Calculated properties

Calculations on gamma-Si₃N₄ [Fd-3m, no. 227] with PBE+D3 yield a calculated band gap of 3.35 eV. Experiment gives it a band gap of 4.8 eV (cubic spinel, powder, soft X-ray absorption and emission spectroscopy).
With AM05, we obtain for V2Mo2Ge3Si5 [Amm2] (on the lattice of Nb2Mo2Ge3Si5) a density of states within about 0.4 eV of the Fermi level of 0.377 states/eV per atom.
Calculations on Na2O [Pn-3m] with PET-OMAD-S+D3(BJ) (machine-learned potential) yield a bulk modulus of 36 GPa. Experiment gives Na2O (Fm-3m) a bulk modulus of 55.6 GPa (synchrotron powder X-ray diffraction in a diamond anvil cell).
With DFT (LDA), we obtain for Ti₄C₂Ge [R3m, no. 160] (remark: doubtful) a density of states within about 0.2 eV of the Fermi level of 0.629 states/eV per atom.